Calculated properties

## Sr2NiTeO6 (P4/mbm, No. 127)
DFT-PBE results
atomic volume: 13.0 Å^3/atom
measured: Sr2NiTeO6 (C2/m): volume 12.34 Å³/atom (diffraction)

## ordered NbAs0.25P0.75 (Cm, No. 8)
DFT-PBEsol results
remark: doubtful
density of states within about 0.2 eV of the Fermi energy: 0.161 states/eV per atom

## AlTaO4 (aluminium tantalate) (C2/c, No. 15)
DFT-PBEsol results
calculated density: 8.008 g/cc
mean NN distance: 1.846 Å
unit-cell parameter a: 6.346 Å
cell parameter along the b axis: 10.01 Å
cell length c: 4.708 Å
β (conventional cell): 131.1 deg
measured: AlTaO4 (alumotantite, Pbcn): density 7.47 g/cm³

## ordered Ba0.5Ca0.5HfO3 (Imm2, No. 44)
WC results
remark: doubtful: it includes the strain energy of another functional's geometry
E_form: -3.39 eV per atom

## hexagonal zinc telluride (P63mc, No. 186)
DFT-PBEsol results
calculated band gap Eg: 1.29 eV
measured: ZnTe (P63mc): band gap 2.3 eV (nanostructure, micro-photoluminescence of single nanowires at room temperature)

## Si4C (C2/m, No. 12), pressure: 3 GPa
DFT-PBEsol results
largest C–ligand distance in the first coordination shell: 1.964 Å
ΔV/V: -2.667 %

## Au3Al2GaTe6 (Cm)
MS2 results
density of states within about 0.4 eV of the Fermi energy: 0.252 states/eV per atom

## alpha-NaS (P-62m)
SevenNet-l3i5 (machine-learned potential) results
atomic volume: 23.0 Å^3/atom
measured: NaS (R-3m): volume 26.23 Å³/atom (diffraction)

## Ti2NbCN2 (I4mm, No. 107), at the lattice parameters of Hf2NbCN2
DFT-PBE results
density of states within about 0.2 eV of the Fermi energy: 0.385 states/eV per atom

## NdOCl (neodymium oxychloride) (Cmme, No. 67), -1% axial strain in the [100] direction
DFT-PBE results
largest atomic spin magnetic moment: 2.826 μB
ΔE vs. the undeformed cell: 0.736 meV per atom
σ (uniaxial, tension positive): -1.170 GPa

## ordered AlTe0.25Se0.5S0.25 (P3m1, No. 156)
SevenNet-l3i5+D3(BJ) (machine-learned potential) results
arithmetic mean of the Voigt and Reuss shear moduli: 11.85 GPa
Young's modulus (Voigt–Reuss–Hill average): 30.29 GPa
elastic constant C11: 70.05 GPa
elastic constant C12: 24.18 GPa
elastic constant C13: 8.83 GPa
elastic constant C33: 21.47 GPa

## calcite-type aluminum orthoborate
DFT-r2SCAN results
arithmetic mean of the Voigt and Reuss shear moduli: 153.1 GPa
Young's modulus (Voigt–Reuss–Hill average): 375.0 GPa
elastic constant C11: 534.5 GPa
elastic constant C12: 149.9 GPa
elastic constant C13: 93.28 GPa